K2TlCl3 (Immm) by PBEsol => mean atomic volume 30.9 Å³ per atom
GeSi₅ (Imm2), -1.5% uniaxial strain along [010] by PBEsol => mean atomic volume 20.3 Å³ per atom
Co2RhNi3Mg6 (Immm), +2% biaxial strain in the (001) plane by PET-MAD-S 1.6 (machine-learned potential) => mean atomic volume 14.0 Å³ per atom
Zn₅S₂Te₃ (R3m) by PET-OMat-S (machine-learned potential) => mean atomic volume 25.7 Å³ per atom
BiAsSe₃ (R3m), at 2 GPa by r2SCAN+D3(BJ) => mean atomic volume 24.6 Å³ per atom
Rb₂HgBr₃Cl (Cm) by HSE06 => mean atomic volume 36.5 Å³ per atom
CoPt4 (I4/m) by SevenNet-0 (machine-learned potential) => mean atomic volume 15.0 Å³ per atom
MgHgIrCu₃ (R3m) by HISS => mean atomic volume 15.0 Å³ per atom
Cs₂K₃NaH₄F₂ (C2), +1.5% biaxial strain in the (001) plane by PET-OMAD-S (machine-learned potential) => mean atomic volume 23.1 Å³ per atom
Na₂CaHfTe₄ (P2/m), at 8 GPa by HSE06 => mean atomic volume 25.7 Å³ per atom
CaRh₃SiGe (P6̄m2) by MS-PBEl => mean atomic volume 16.6 Å³ per atom
Pb₃SiO₈ (R3̄) by PBEsol => mean atomic volume 11.3 Å³ per atom
BaInAu₂Zn₂ (C2/m) by MACE-MPA-0 (machine-learned potential) => mean atomic volume 23.6 Å³ per atom
WB₂ (R3̄m) by HSE06 => mean atomic volume 9.1 Å³ per atom; vs measured: WB2 (P6/mmm): volume = 8.03 Å³/atom (diffraction)
Zr₄N₃ (Cmmm) by r²SCAN => mean atomic volume 13.8 Å³ per atom
Cd₆SeSTe₄ (C2) by PBEsol (remark: doubtful: it relaxed to a cell whose proportions differ from the given one's by over 8%) => mean atomic volume 27.9 Å³ per atom
Ta₅Mo₃ (P4/mmm) by HSE06 => mean atomic volume 16.9 Å³ per atom
Cs₂La₂SSe₃ (P3m1), -0.75% biaxial strain in the (0001) plane by r²SCAN => mean atomic volume 35.1 Å³ per atom
Rb₂Ga₂SiGe (P6̄m2), +1% biaxial strain in the (0001) plane by SCAN => mean atomic volume 30.0 Å³ per atom
W₂Co₃Al (Cmmm), -1.2% biaxial strain in the (001) plane by PET-OMat-S (machine-learned potential) => mean atomic volume 12.5 Å³ per atom
hexagonal TiB₂, +1.2% biaxial strain in the (10-10) plane by rSCAN => mean atomic volume 8.7 Å³ per atom; vs measured: unstrained TiB2 (P6/mmm): volume = 8.59 Å³/atom (diffraction)
Ta5Pd2 (I4/mmm), +2.4% biaxial strain in the (001) plane by PBEsol => mean atomic volume 17.1 Å³ per atom
Cs₂K₂Cd₄As₃P (Cm) by r2SCAN+D3(BJ)-ATM => mean atomic volume 31.2 Å³ per atom
Zn₃SSe₂ (Immm) by BEEF-vdW => mean atomic volume 18.9 Å³ per atom
HfZr₂N (C2), +1% uniaxial strain along [100] by r²SCAN => mean atomic volume 18.1 Å³ per atom
Cu2InGaTe4 (I-4), +1.5% biaxial strain in the (110) plane by r²SCAN => mean atomic volume 29.4 Å³ per atom
Si₆GeCSn₄ (C2), -1.2% biaxial strain in the (001) plane by HISS => mean atomic volume 21.9 Å³ per atom
CdZnIn₄O₈ (R3m), +1.6% biaxial strain in the (0001) plane by PBEsol => mean atomic volume 13.4 Å³ per atom
Ce2N2Se (P-3m1), -1% biaxial strain in the (0001) plane by r2SCAN+rVV10+SOC => mean atomic volume 18.2 Å³ per atom
BaSr₂MgSi₂O₈ (P3̄m1) by PBEsol+U => mean atomic volume 13.0 Å³ per atom
TiSiO₄ (I4₁md) by PBEsol => mean atomic volume 9.1 Å³ per atom
K₂Na₂MgZn₃P₄ (Fmm2), +1% uniaxial strain along [100] by LDA => mean atomic volume 20.2 Å³ per atom